{"formula": "AlTi₂B₂", "sg": "Cmmm", "xc": "r2SCAN", "spectral reflectance R(λ) at 450 nm [%]": 49, "spectral reflectance R(λ) at 550 nm [%]": 45, "spectral reflectance R(λ) at 633 nm [%]": 48, "spectral reflectance R(λ) at 650 nm [%]": 48}
{"formula": "CaRhZn11", "sg": "C2/m", "xc": "r2SCAN", "worst-axis ρ_0λ [×10⁻¹⁶ Ω m²]": 16.7}
{"formula": "UTl₂GeTe₄", "sg": "P2/m", "xc": "r²SCAN+rVV10", "electron effective mass along the b axis [m_0]": 3.1, "electron effective mass at 20° from the c axis [m_0]": 4.2, "m_e* at 20° from the (100) plane normal [m_0]": 33}
{"formula": "Mg3Fe4V6O24", "sg": "P-1", "xc": "r²SCAN+U", "elastic constant C24 [GPa]": -0.2, "elastic constant C25 [GPa]": -7.7, "elastic constant C26 [GPa]": 2.4, "elastic constant C34 [GPa]": -1.0, "elastic constant C35 [GPa]": -10.6, "elastic constant C36 [GPa]": 1.6}
{"formula": "C22H16F6N4O8S2U", "sg": "P-1", "xc": "r²SCAN+rVV10", "EFG tensor eigenvalue V_zz for U [×10²¹ V/m²]": 83.2, "quadrupole asymmetry parameter for uranium": 0.13, "EFG tensor eigenvalue V_zz for S [×10²¹ V/m²]": -3.62, "quadrupole asymmetry parameter for sulfur": 0.60, "magnitude of the S quadrupole coupling constant [MHz]": 6.08, "highest zero-field quadrupole resonance frequency of the S nuclei [MHz]": 3.22}
{"formula": "Rb₃GdP₂O₈", "sg": "P3̄m1", "xc": "HSE06", "theoretical E_g (direct) [eV]": 6.55}
{"formula": "Co(SCN)₂ (cobalt thiocyanate)", "sg": "C2/m", "xc": "r²SCAN+rVV10", "net magnetization [μB/atom]": 0.0}
{"formula": "Al₄CuPd₃Ca₂", "sg": "P4̄m2", "xc": "r2SCAN", "absorptive part of the interband relative permittivity at 3 eV": 3.8, "absorptive part of the interband relative permittivity at 5 eV": 5.7}
{"formula": "C₃₄H₃₀N₄O₂", "sg": "P1̄", "xc": "r²SCAN+rVV10", "N 2p PDOS per atom integrated over occupied states": 3.4, "nitrogen 2p band centre (filled states only, valence band top at zero) [eV]": -4.93}
{"formula": "Al₃Ga₆Mg", "sg": "P2₁/m", "xc": "r2SCAN", "Ga 4s contribution to N(E_F) in states per eV per Ga atom": 0.12, "Ga 4p contribution to N(E_F) in states per eV per Ga atom": 0.28, "Al 3p contribution to N(E_F) in states per eV per Al atom": 0.23}
{"formula": "2H-molybdenum diselenide", "sg": "P6₃/mmc", "xc": "GW (G0W0@r²SCAN)", "theoretical E_g (direct) [eV]": 1.76, "QP weight at the VBM": 0.74, "spectral weight of the quasiparticle peak at the CBM": 0.75, "theoretical band gap with SOC [eV]": 1.27, "theoretical min. direct gap (incl. SOC) [eV]": 1.71, "observed": "smallest direct gap 1.54 eV (spectroscopic ellipsometry), band gap 1.1 eV (layer-type)"}
{"formula": "C₁₂H₁₁N₅O₂S", "sg": "Pc", "xc": "r²SCAN+rVV10", "C 2p PDOS per atom integrated over occupied states": 2.7, "carbon 2p band centre (filled states only, valence band top at zero) [eV]": -5.36, "H 1s PDOS per atom integrated over occupied states": 0.6, "hydrogen 1s band centre (filled states only, valence band top at zero) [eV]": -6.64, "O 2p PDOS per atom integrated over occupied states": 4.4, "oxygen 2p band centre (filled states only, valence band top at zero) [eV]": -4.11}